| formula | space group | system | lab value | theory | remark | result |
|---|---|---|---|---|---|---|
| monoclinic CoFeNi | P2/m | +0.8% axial strain in the [001] direction | - | GGA-PBE | - | atomic volume 11.2 Å³/atom |
| orthorhombic O4SiSn | C222_1 | +0.8% axial strain in the [100] direction | - | SevenNet-l3i5 (machine-learned potential) | - | elastic strain energy 0.055 meV atom⁻¹; applied uniaxial stress (σ > 0 for tension) 0.132 GPa |
| Nb2Cr2CN | P4mm | - | - | GGA-PBEsol | - | density of states N(E) averaged over approximately E_F ± 0.2 eV 0.430 states/eV per atom |
| cubic MgSe2Zn | Fd-3m | - | - | GGA-PBEsol | - | crystal density 5.330 g/cm³; nearest-neighbor distance averaged over all atoms 2.663 Å; cell length a 10.73 Å |
| monoclinic LiNiO7P2 | C2 | under biaxial strain of -1.6% in the (100) plane | - | r²SCAN | - | total magnetic moment per atom 0.09 μB per atom |
| orthorhombic YNbO4 (yttrium niobate) | Cmmm | - | YNbO4 (β-fergusonite, C2/c): density 5.57 g/cm³ (calculated from cell) | GGA-PBE | - | cell length a 6.931 Å; length of lattice vector b 7.163 Å; c-axis length 3.237 Å; crystal density 5.081 g/cm³; nearest-neighbor distance averaged over all atoms 2.030 Å |
| rhombohedral CdPbSSe | R3m | - | - | MACE-MPA-0 (machine-learned potential) | - | lowest q = 0 optical phonon frequency ν_opt (minus sign if imaginary) 52.47 cm-1 |
| orthorhombic Pb4SSeTe2 | Pmm2 | under biaxial strain of +1.6% in the (010) plane | - | GGA-PBEsol | doubtful: the gap is so narrow that the bands may be inverted | hole eff. mass (directional harmonic avg.) 0.104 mₑ |
| cubic HgSO4 (mercuric sulfate) | F-43m | - | HgSO4 (Pmn21): band gap 4.13 eV (298 K, UV-Vis-NIR transmittance) | HSE06@PBE | - | calculated VBM–CBM gap 3.56 eV |
| BN | P-6m2 | +1% biaxial strain in the (0001) plane | unstrained BN (F-43m): volume 5.91 Å³/atom (diffraction) | GFN1-xTB (tight binding) | - | atomic volume 9.4 Å³/atom |
| rhombohedral Al2Ga3N7Y2 | R3m | - | - | PET-OMAD-S+D3(BJ) (machine-learned potential) | - | atomic volume 10.2 Å³/atom |
| monoclinic PtSi4Ti3 | Pm | under biaxial strain of -0.75% in the (010) plane | - | GGA-PBE | - | density of states N(E) averaged over approximately E_F ± 0.2 eV 0.639 states/eV per atom; elastic strain energy 1.283 meV atom⁻¹; average of the two in-plane principal stresses (tension taken as positive) -1.696 GPa |
| orthorhombic CoMn2Ni5 | Pmmm | - | - | MEAM (force field) | - | lowest q = 0 optical phonon frequency ν_opt (minus sign if imaginary) 142.3 cm-1 |
| CdSeSiTe2 | - | nanosheet, uniaxially strained in-plane by +1%, normal to a shortest lattice vector, remaining dimensions unchanged | - | GGA-PBE | doubtful | electron work function 4.71 eV |
| monoclinic HfZrO4 (HZO) | Pc | under biaxial strain of +2.25% in the (010) plane | - | MACE-MPA-0 (machine-learned potential) | - | atomic volume 11.9 Å³/atom |
| monoclinic CoIrSi2 | P2_1 | +1.2% axial strain in the [001] direction | - | PET-OMAD-S (machine-learned potential) | - | atomic volume 12.0 Å³/atom |
| orthorhombic F8FeMg3 | Cmmm | - | - | MACE-MPA-0 (machine-learned potential) | - | Hill-averaged shear modulus G_H 44.33 GPa; Young's modulus (Voigt–Reuss–Hill average) 113.6 GPa |
| rock-salt CsBr | Fm-3m | - | - | SCAN | - | atomic volume 48.3 Å³/atom |
| trigonal Al4SSe3 | P3m1 | - | - | PET-OMat-S+D3(BJ) (machine-learned potential) | without LO-TO splitting | top zone-centre optical mode 463 cm-1 |
| Li2BaTa2O7 | I4/mmm | +1.5% uniaxial strain along [110] | - | r²SCAN | doubtful | hole eff. mass (directional harmonic avg.) 1.421 mₑ |
| InAlN2 | R-3m | - | - | MACE-MPA-0 (machine-learned potential) | - | atomic volume 10.7 Å³/atom |
| orthorhombic BiNbO6Sr2 | Pmm2 | - | - | GGA-PBEsol | - | cell length a 3.975 Å; length of lattice vector b 7.832 Å; c-axis length 5.353 Å; crystal density 5.711 g/cm³; nearest-neighbor distance averaged over all atoms 2.081 Å |
| monoclinic Ni3PtSi2Sn2 | Pm | - | - | SevenNet-l3i5 (machine-learned potential) | - | E_form -0.43 eV per atom |
| tetragonal BiCa2 | I4/mmm | lattice parameters set to Sr2Bi values | - | GGA-PBEsol | - | nearest-neighbor distance averaged over all atoms 3.448 Å; average Ca-site bond length (first coordination sphere) 3.548 Å |